InGaPSb (R3m), (11-20) surface, 6.4-Å-thick slab
functional: PBEsol
ionization energy: 4.81 eV

petříčekite (copper diselenide), neutral copper-site vacancy, 24-atom simulation cell
functional: PBEsol
mean outward shift of the defect site's first shell of neighbours: -0.024 Å
largest shift of a host atom: 0.084 Å

SnGeSi8C10 (Pm)
functional: HSE06
computed band gap: 1.92 eV

Janus SnSSe (P3m1), sheet, 1 layer
functional: HSE06@PBE
remark: doubtful
electron affinity: 4.85 eV

In3Ga3As2Sb4 (Cm)
functional: MACE-MPA-0+D3(BJ) (machine-learned potential)
volume: 29.5 Å³ per atom

CuSn3O4, sheet
functional: PBEsol
density of states within about 0.4 eV of the Fermi level: 0.249 states/eV per atom

HgSO4 (mercuric sulfate) (Pmn2_1)
functional: SevenNet-0+D3(BJ) (machine-learned potential)
formation energy: -1.13 eV per atom
expt.: formation enthalpy = -704 kJ/mol (orthorhombic)

In3P2As (I4/mmm), silicon replacing indium (next to 1 As and 5 P), 1 of 15 replaced
functional: optB88-vdW
density of states within about 0.4 eV of the Fermi level: 0.437 states/eV per atom

ScNbB2 (Pmn2_1), neutral boron-site vacancy (site 2 of 2), 32-atom simulation cell
functional: PBE
mean outward shift of the defect site's first shell of neighbours: 0.226 Å
largest shift of a host atom: 0.230 Å

VW2NbS8 (Pmm2), arsenic replacing sulfur (next to 2 Nb and 1 W), x_As = 12.5%
functional: PBE+D3(BJ)
net spin moment of the cell: 0.001 μB

Cu3Sn (Pmmn)
functional: PBE
formation energy: 0.00 eV per atom
expt.: formation enthalpy = -32.8 kJ/mol (orthorhombic Cu3Ti type)

CaCdS2O8 (Amm2)
functional: PBEsol
lattice constant a: 6.929 Å
lattice constant b: 6.901 Å
lattice constant c: 6.214 Å
density: 3.851 g/cm³
mean distance to the nearest neighbour: 1.621 Å
shortest distance between two atoms: 1.481 Å

Cs2Pb2Cl3I3 (Pmmm)
functional: LDA
formation energy: -1.45 eV per atom

NiCdSn2 (P-3m1), (10-10) surface, 3.7-Å-thick slab
functional: PBEsol
surface energy: 0.83 J/m²

ordered Ge0.2Si0.8 (R3m), neutral silicon-site vacancy (site 3 of 8), 30-atom simulation cell
functional: rev-vdW-DF2
computed gap between filled and empty levels: 0.000 eV

3R-TaS2 (R3m), sheet, 4 layers
functional: SCAN
work function: 6.13 eV
expt.: TaS2 (P63/mmc): work function = 5.6 eV

VAsBr (P3m1), 2D sheet, thickness 1 layer
functional: PBE+D2
remark: doubtful
work function: 4.35 eV

ordered Hf0.5Ti0.5Si (Pmc2_1), (010) surface, 5.1-Å-thick slab
functional: PBE
work function: 4.13 eV

Na2Zn2S3 (P2_1/c), (010) surface, 10.6-Å-thick slab
functional: PBEsol
surface energy: 0.43 J/m²

ordered Sc0.5In0.5N (P3m1), (11-20) surface, 3.5-Å-thick slab
functional: optB88-vdW
ionization energy: 4.75 eV

InGaMgO4 (R3m), (11-20) surface, 8.5-Å-thick slab
functional: LDA
electron affinity: 4.66 eV

ordered K0.5Na0.5H, (110)-oriented film, slab thickness ca. 10 Å, Miller indices {100} in the underlying cubic lattice, Rb substitution at the outermost K positions
functional: LDA
ionization energy: 3.27 eV

Al3PAs2 (P3m1), (11-20) surface, 8.0-Å-thick slab
functional: PBE+D3(BJ)
ionization energy: 5.48 eV

Pt7PdGeSi7 (Pm)
functional: SCAN
density of states within about 0.4 eV of the Fermi level: 0.253 states/eV per atom

NbO (niobium monoxide) (Pm-3m), (110) surface, 4.0-Å-thick slab
functional: LDA
density of states within about 0.2 eV of the Fermi level: 0.804 states/eV per atom

bcc Fe (Im-3m), (110) surface, 7.9 Å film
functional: PBE
magnetic moment: 2.29 μB per atom

ordered ZrSe1.5S0.5 (Cm), 2D sheet, thickness 1 layer
functional: r²SCAN
remark: doubtful
ionization energy: 6.01 eV

antifluorite lithium oxide, (311) surface, 12.6-Å-thick slab
functional: vdW-DF-cx
surface energy: 1.69 J/m²

PdAu2Cu5 (P4/mmm), lithium replacing gold (next to 8 Cu and 4 Pd), 1 of 8 replaced
functional: PBE
substitution energy: -0.32 eV

2H-tungsten diselenide, neutral selenium-site vacancy, 24-atom simulation cell
functional: LDA
computed widest gap near the Fermi level: 0.530 eV
computed gap between filled and empty levels: 0.530 eV
expt.: WSe2 (P63/mmc): band gap = 1.2 eV (n-type)

ordered Ga0.5Al0.5N, (11-20)-oriented film, approx. thickness 8 Å, B instead of the outermost Ga
functional: r²SCAN
electron affinity: 2.97 eV

GaB5P3As3 (P3m1)
functional: LDA
density of states within about 0.4 eV of the Fermi level: 0.137 states/eV per atom